DFT results

Q: What does revPBE give for TiO$_{2}$ [No. 20]?
A: The V/N is 24.9 Å³ per atom.
When TiO2 (P42/mnm) is measured, the volume is 10.40 Å³/atom (diffraction).

Task: estimate the PBE+D3(BJ) result for ZrSSe [P-6m2] (remark: doubtful).
Answer: average DOS within approximately ±0.2 eV of the Fermi level 0.217 states/eV per atom

Task: estimate the PBE result for LaSi$_{2}$NbO$_{8}$ [No. 119] (constrained to the YSi$_{2}$NbO$_{8}$ lattice) (remark: doubtful).
Answer: CBM effective mass 2.55 m_e

Q: What does MACE-MPA-0+D3(BJ) (machine-learned potential) give for InAl$_{2}$As$_{3}$ [No. 21]?
A: The lowest Γ-point phonon frequency excluding acoustic modes (imaginary reported as negative) is 62.29 1/cm.

Task: estimate the vdW-DF-C09 result for KBiRu2O6 [Imm2] (-3% uniaxial strain along [001]).
Answer: average DOS within approximately ±0.2 eV of the Fermi level 0.599 states/eV per atom, spin polarization P close to the Fermi level -13.27 % and largest atomic spin magnetic moment 1.047 μB

Q: What does MACE-MPA-0 (machine-learned potential) give for Sr$_{2}$ZrTiO$_{6}$ [No. 225] (constrained to the Ba$_{2}$ZrTiO$_{6}$ lattice)?
A: The lowest Γ-point phonon frequency excluding acoustic modes (imaginary reported as negative) is -114.1 1/cm.

Task: estimate the MACE-MPA-0 (machine-learned potential) result for PdIr$_{3}$SiGe$_{3}$ [No. 6].
Answer: V/N 15.7 Å³ per atom

Task: estimate the PBE result for HfNb$_{2}$N$_{3}$ [No. 164].
Answer: crystallographic density D$_{x}$ 10.16 g cm⁻³, mean nearest-neighbor separation 2.224 Å, unit cell dimension a 3.152 Å, unit cell dimension c 7.715 Å and average of the 6 shortest interatomic distances from the Hf site 2.238 Å

Task: estimate the SevenNet-0 (machine-learned potential) result for wurtzite AlAs (constrained to the GaAs lattice).
Answer: lowest Γ-point phonon frequency excluding acoustic modes (imaginary reported as negative) 82.79 1/cm

Q: What does HSE06+D3(BJ) give for Cd$_{2}$HfSnO$_{6}$ [No. 146]?
A: The calculated band gap E$_{g}$ is 3.39 eV.

Q: What does r2SCAN give for GeSi$_{7}$ [No. 25] (under +4.5% shear between [100] and [010])?
A: The CBM effective mass is 0.27 m_e.

Q: What does PBE+D3(BJ) give for NbWMo$_{2}$S$_{8}$ [No. 8] (pressure: 1.5 GPa)?
A: The unit cell dimension a is 24.13 Å, the unit-cell parameter b is 3.178 Å, the unit cell dimension c is 5.510 Å, the crystallographic density D$_{x}$ is 5.855 g cm⁻³, the mean nearest-neighbor separation is 2.404 Å and the d$_{min}$(Mo–first shell) is 2.399 Å.

Q: What does r2SCAN give for cubic Sr$_{2}$Si [No. 225]?
A: The calculated E$_{g}$^dir is 0.531 eV.

Q: What does PET-MAD-S 1.6 (machine-learned potential) give for SrMg$_{2}$Tl [No. 123] (remark: doubtful: it relaxed to a cell whose proportions differ from the given one's by over 8%)?
A: The V/N is 29.3 Å³ per atom.

Q: What does PBEsol+D3 give for an ultrathin sheet of InS (isotropic in-plane strain of +6%)?
A: The calculated band gap E$_{g}$ is 1.01 eV.

Task: estimate the PBEsol result for MnAl [No. 221] (constrained to the MnRh lattice).
Answer: net magnetic moment μ 0.98 Bohr magnetons per atom

Task: estimate the PBEsol result for CdZnTe$_{2}$ [No. 115] (uniaxial strain ε = -1% along [100]).
Answer: V/N 30.8 Å³ per atom

Task: estimate the PBE result for Ni2In [P63/mmc] (on the lattice of Cu2In) (remark: doubtful).
Answer: average DOS within approximately ±0.2 eV of the Fermi level 0.786 states/eV per atom

Task: estimate the PBEsol result for BaGa$_{2}$ [No. 129].
Answer: stiffness matrix element C33 37.67 GPa and stiffness matrix element C44 17.57 GPa

Q: What does PBE give for NbWMo$_{2}$ [No. 225]?
A: The unit cell dimension a is 6.396 Å, the crystallographic density D$_{x}$ is 11.90 g cm⁻³ and the mean nearest-neighbor separation is 2.769 Å.

Task: estimate the PBEsol result for GaAlPAs [No. 25] (-0.5% (001) biaxial strain).
Answer: unit cell dimension a 3.917 Å, unit-cell parameter b 3.918 Å, unit cell dimension c 16.73 Å, crystallographic density D$_{x}$ 3.930 g cm⁻³, mean nearest-neighbor separation 2.395 Å and d$_{min}$(P–first shell) 2.375 Å

Task: estimate the PBE+U result for Sr4CrTaO8 [Cmmm].
Answer: net magnetic moment μ 0.00 Bohr magnetons per atom

Task: estimate the SCAN result for Cu2SnPAs [P4mm] (remark: doubtful).
Answer: average DOS within approximately ±0.2 eV of the Fermi level 0.310 states/eV per atom

Q: What does PBEsol give for PbGeP$_{2}$ [No. 122]?
A: The crystallographic density D$_{x}$ is 6.173 g cm⁻³, the mean nearest-neighbor separation is 2.475 Å, the unit cell dimension a is 6.786 Å, the unit cell dimension c is 7.986 Å and the average of the 4 shortest interatomic distances from the Pb site is 2.913 Å.

Q: What does PBE give for TiPdSi$_{2}$ [No. 26] (-1% (010) biaxial strain)?
A: The unit cell dimension a is 3.711 Å, the unit-cell parameter b is 10.38 Å, the unit cell dimension c is 6.160 Å, the crystallographic density D$_{x}$ is 5.893 g cm⁻³, the mean nearest-neighbor separation is 2.480 Å and the d$_{min}$(Si–first shell) is 2.408 Å.

Task: estimate the LDA result for GaAlS$_{3}$ [No. 148].
Answer: lowest Γ-point phonon frequency excluding acoustic modes (imaginary reported as negative) 86.67 1/cm

Task: estimate the PET-OMAD-S (machine-learned potential) result for Na3AsSe4 [I-43m] (on the lattice of Na3PSe4).
Answer: longitudinal sound speed in the polycrystalline material 3.049 km s⁻¹, polycrystalline transverse sound velocity 1.528 km s⁻¹ and θ$_{D}$ from elastic constants 177.8 K

Q: What does GLLB-SC give for HfTiO$_{4}$ [No. 7]?
A: The calculated band gap E$_{g}$ is 5.06 eV.
Experimentally, HfTiO4 (orthorhombic, Pbcn) has an optical gap of 3.42 eV (film, annealed, indirect allowed transition, XPS Hf:Ti 0.38:0.62, optical absorption).

Q: What does r2SCAN+rVV10 give for Y$_{2}$ScInN$_{4}$ [No. 160] (remark: doubtful: it includes the strain energy of another functional's geometry)?
A: The formation enthalpy is -1.60 eV per atom.

Task: estimate the PBE result for ferroelectric LiNbO3 [R3c].
Answer: bulk modulus K 105 GPa
In experiments on it, the bulk modulus is 115.4 GPa (single crystal, 298 K, constant E, Reuss value from measured single-crystal elastic constants).

Task: estimate the PBEsol result for Ag$_{2}$In$_{2}$Si [No. 8].
Answer: average DOS within approximately ±0.2 eV of the Fermi level 0.367 states/eV per atom

Task: estimate the PBE result for TaN [No. 194].
Answer: average DOS within approximately ±0.2 eV of the Fermi level 0.254 states/eV per atom